Computed values

Formula; Symmetry; System; Theory; Remark; Result; measured
Sn3VSe8; P-3m1; -2.25% biaxial strain in the (0001) plane; rMGGAC; -; "average DOS within approximately ±0.4 eV of the Fermi level 0.273 states/eV per atom; spin polarisation near the Fermi level 75.24 %; maximum spin magnetic moment on a single atom 1.549 μ_B"; -
Sn4CdS2Te3; I4/mmm; -; DFT-HSE06; -; computed bandgap 0.0 eV; -
CaNiSi2; Cmmm; -; HISS; -; "v_t (polycrystal) 4.386 km s⁻¹; θ_D^el 567.4 K"; -
CsPO2; P3121; -; DFT-PBEsol; -; volume 22 Å3/atom; -
GaCo4Sc5; P4/mmm; +2.4% uniaxial strain along [100]; DFT-PBEsol; -; "average DOS within approximately ±0.2 eV of the Fermi level 0.529 states/eV per atom; spin polarisation near the Fermi level 8.97 %; maximum spin magnetic moment on a single atom 0.357 μ_B; strain-induced change in total energy 3.324 meV atom⁻¹; σ_uniaxial (tensile > 0) 3.033 GPa"; -
Ga3InSb3As; R3m; -; EV93; doubtful: the gap is so narrow that the bands may be inverted; m_h* (harmonic average over directions) 0.056 m₀; -
dicesium uranyl tetrachloride; C2/m; +0.75% biaxial strain in the (001) plane; MGGAC; -; computed smallest valence-to-conduction band gap at the same k-point 2.458 eV; -
CdCoRhTi; F-43m; -; WC; doubtful: it includes the strain energy of another functional's geometry; E_f -0.3 eV per atom; -
GaFe3C2; P63/mmc; -; DFT-PBEsol; -; compression modulus 215 GPa; -
CsPbBr3; R-3c; -; DFT-PBEsol; -; computed bandgap 1.8 eV; -
SnGeSeTe; Pm; -; DFT (LDA); -; volume 26 Å3/atom; -
LaAu2Cu2; I4/mmm; -; MACE-MPA-0 (machine-learned potential); -; E_f -0.4 eV per atom; -
Pb2TaNbO7; Amm2; -; DFT-PBEsol; -; m_h* (harmonic average over directions) 2.641 m₀; -
BiOF; R-3m; -; PBEsol+D3; -; volume 15 Å3/atom; BiOF (P4/nmm): volume 14.57 Å³/atom (diffraction)
GaInSSe; R3m; -1.6% biaxial strain in the (0001) plane; rVV10; -; volume 26 Å3/atom; -
Pt3AuY2; P4mm; -; TM; -; E_f -0.8 eV per atom; -